Simulation summary

Tm₂CaO₄ in Pnma; r²SCAN; rigidity modulus 74 GPa; tensile modulus 185 GPa
UFeSr₂O₆ in P2₁/c; r²SCAN+U; rigidity modulus 65 GPa; tensile modulus 171 GPa
V₂CeCaO₈ in I4̄m2; r²SCAN+rVV10; rigidity modulus 43 GPa; tensile modulus 116 GPa
anti-Ruddlesden–Popper Ca₄As₂O in I4/mmm, spin-paired calculation; r²SCAN; rigidity modulus 45.9 GPa; tensile modulus 111 GPa
Sb2TeBr in R-3m; r²SCAN+rVV10; rigidity modulus 13 GPa; tensile modulus 32 GPa
CoIn8 in I422; r²SCAN; rigidity modulus 13 GPa; tensile modulus 35 GPa
TaLiSe₃ in C2; r²SCAN+rVV10; rigidity modulus 18 GPa; tensile modulus 45 GPa
LaCa₃Te₄ in Pm3̄m; r²SCAN; rigidity modulus 27 GPa; tensile modulus 67 GPa
RaMn2P2 in I4/mmm; r²SCAN; rigidity modulus 37 GPa; tensile modulus 91 GPa
DyRb₂P₅O₁₅ in Cc; r²SCAN; rigidity modulus 29 GPa; tensile modulus 76 GPa
full-Heusler AlVFe₂; r²SCAN; rigidity modulus 164 GPa; tensile modulus 401 GPa
MgGeO₃ ilmenite; r²SCAN+rVV10; rigidity modulus 110 GPa; tensile modulus 277 GPa
MgLaCa in P4/nmm; r²SCAN+rVV10; rigidity modulus 17 GPa; tensile modulus 42 GPa
Ti₉ScN₉ in P1̄; r²SCAN; rigidity modulus 171 GPa; tensile modulus 420 GPa
cuprostibite (Cu₂Sb); PBEsol; rigidity modulus 41 GPa; tensile modulus 108 GPa; vs experimental value: Young's modulus 101 GPa (intermetallic grain in 70Bi-20Sb-10Cu solder, nanoindentation)
Heusler InPd₂Sc; PBEsol; rigidity modulus 44 GPa; tensile modulus 119 GPa
V₂C in P3̄m1; r²SCAN; rigidity modulus 98 GPa; tensile modulus 258 GPa
AuGaTe2 in Ibam; r²SCAN; rigidity modulus 12 GPa; tensile modulus 30 GPa
Sr8PtN4 in R-3m; r²SCAN+rVV10; rigidity modulus 20 GPa; tensile modulus 50 GPa
AlSb in P6₃/mmc; r²SCAN+rVV10; rigidity modulus 25 GPa; tensile modulus 67 GPa; vs experimental value: AlSb (F-43m): shear modulus 31.9 GPa; AlSb (zincblende, F-43m): Young's modulus 79.4 GPa (isotropic polycrystal average)
Sc₂O in Fd3̄m; r²SCAN; rigidity modulus 40 GPa; tensile modulus 106 GPa
InAgBa₂O₄ in P4/mmm; r²SCAN; rigidity modulus 27 GPa; tensile modulus 75 GPa
Fe3CoB4 in Pm; r²SCAN; rigidity modulus 159 GPa; tensile modulus 391 GPa
β-VLi₃O₄; r²SCAN; rigidity modulus 36 GPa; tensile modulus 93 GPa